Simulation summary

SnSi2 [#119] by GFN1-xTB (tight binding) => average volume per atom 25.1 Å^3/atom
SrMgAgSn2 [#119] by DFT (r2SCAN) => electronic density of states near the Fermi level (within about 0.2 eV) 0.214 states/eV per atom, Drude plasma energy ħω_p averaged over directions 4.146 eV, free-carrier plasma energy in the ab plane 4.452 eV, bare c-axis plasma frequency ω_p,c 3.454 eV, ρ × λ (directional average) 26.05 10⁻¹⁶ Ω m², ρ_0λ within the basal plane 23.21 10⁻¹⁶ Ω m²
ordered Hg0.25Zn0.75S [#215] by DFT (PBEsol) => average volume per atom 20.6 Å^3/atom
BaAgZn2Ga [#44] by hybrid DFT (HSE06) => average volume per atom 23.3 Å^3/atom
In2Ga2PAs3 [#156], external pressure of 6 GPa by DFT (r2SCAN) => wavenumber of the lowest-lying optical phonon at the Brillouin zone centre (negative if imaginary) 36.39 cm^-1
NaMg2InSe4 [#121] by DFT (r2SCAN) => conduction-band effective mass 0.24 m_e
Ba3MgO4 [Cmmm] by DFT (r2SCAN) => wavenumber of the lowest-lying optical phonon at the Brillouin zone centre (negative if imaginary) -197.1 cm^-1, average high-frequency dielectric constant 3.903, isotropically averaged refractive index n(λ → ∞) 1.976
CrMnCoSi [#216] by PBEsol+DMFT => calculated band-gap energy 0.00 eV
Mg2Sc2Ni [#139] by DFT (r2SCAN) (remark: without LO-TO splitting) => highest phonon wavenumber at q = 0 (without LO–TO splitting) 282 cm^-1
InAlPAs [#25] by r2SCANh => calculated E_g^dir 2.054 eV
ordered Cd0.75Zn0.25O [#215], biaxially strained by +1% in the (110) plane by HISS => calculated band-gap energy 2.01 eV [experimental value: unstrained Cd0.75Zn0.25O (alloy, Fm-3m): optical gap = 2.8 eV]
InGa2B2N5 [#160], external pressure of 1.5 GPa by DFT (r2SCAN) => average volume per atom 9.9 Å^3/atom
Al2S2ClBr [#8], +2.4% equibiaxial strain in (010), other strain components zero by rVV10 => calculated E_g^dir 3.141 eV
ScZr2 [I4/mmm] by DFT (r2SCAN) (remark: doubtful) => average electron speed at the Fermi level 2.440 10⁵ m/s
Ir2CuTa [Fm-3m] by PET-OMat-S (machine-learned potential) => average volume per atom 14.9 Å^3/atom
rock-salt CdO, -2.4% strain applied along the [001] axis by DFT (PBEsol) => calculated band-gap energy 0.00 eV [experimental value: unstrained CdO (Fm-3m): optical gap = 2.3 eV]
MnAu2Ga [Fm-3m], +2.4% uniaxial strain along [110], other dimensions held by DFT (PBEsol) (remark: doubtful: a reported test of magnetic order or of stability may not show what is said of it) => strain energy 4.933 meV per atom
InBiTe2 [#160] by PET-MAD-S 1.6 (machine-learned potential) => Hill shear modulus 14.60 GPa, aggregate Young's modulus Y (VRH) 37.70 GPa, stiffness matrix element C11 44.37 GPa, stiffness matrix element C12 19.88 GPa, stiffness matrix element C13 21.89 GPa, stiffness matrix element C33 56.87 GPa
ordered Al0.5Ga0.5N [#26] by PBEsol on HSE06 bands + SOC => orientation-averaged electron mobility at 300 K 964.3 cm2/V·s, p-type carrier mobility at 300 K (orientational average) 39.77 cm2/V·s [experimental value: Al0.5Ga0.5N (alloy, P63mc): electron mobility = 74 cm²/(V s) (film, 4.4e+18 carriers per cm³, n-type, Si-In co-doped); Al0.5Ga0.5N (alloy, wurtzite, P63mc): hole mobility = 2.7 cm²/(V s) (film, 2.2e+17 carriers per cm³, p-type, Mg-doped, on AlN/sapphire template)]
NiCu3 [#65] by HISS (remark: doubtful: it includes the strain energy of another functional's geometry) => energy per atom referenced to the I4/mmm structure 3.97 meV per atom
Cd2InAl3O8 [#166], in the Zn2InAl3O8 lattice by GW (G0W0@HSE06) => calculated band-gap energy 4.82 eV
Ca2AuIn3 [#8] by DFT (PBEsol) => intrinsic resistivity at 300 K 24.2 uOhm cm
TiN [#221] by SCAN (remark: doubtful: the cell isn't fully relaxed) => net magnetic moment μ 0.15 Bohr magnetons per atom
Hf2VRu [#123] by WC (remark: not the ground state) => electronic density of states near the Fermi level (within about 0.2 eV) 1.220 states/eV per atom, average electron speed at the Fermi level 3.259 10⁵ m/s, spin polarization P close to the Fermi level -19.48 %, highest spin moment of any atom 0.927 Bohr magnetons
MgGeP2O8 [#12] by DFT (LDA) => average volume per atom 10.2 Å^3/atom
Ag3Tl2BiO6 [#12], +1.6% equibiaxial strain in (100), other strain components zero by hybrid DFT (HSE06) => calculated band-gap energy 2.00 eV
ordered In0.8Ga0.2P [#82] by HSEsol => calculated band-gap energy 1.47 eV [experimental value: In0.8Ga0.2P (alloy, F-43m): band gap = 1.54 eV (single crystal, 300 K, direct, absorption)]
YAgZnAl2 [#107], in the YCuZnAl2 lattice by hybrid DFT (HSE06) => electronic density of states near the Fermi level (within about 0.2 eV) 0.313 states/eV per atom
Mg2Zn3O5 [I-4m2], -3% biaxial strain in the (001) plane, other dimensions held by DFT (PBEsol) => strain energy 21.12 meV per atom, average in-plane stress (tensile positive) -9.767 GPa
In3ScAl2Sb6 [#25] by HISS => calculated band-gap energy 1.34 eV
Hf2ZrS6 [#8] by evGW0@PBEsol => calculated band-gap energy 1.99 eV
B20 RuSi, -3% equibiaxial strain in (111), other strain components zero by PBE0 (remark: doubtful) => calculated E_g^dir 1.349 eV [experimental value: unstrained RuSi (P213): band gap = 0.31 eV (activated resistivity)]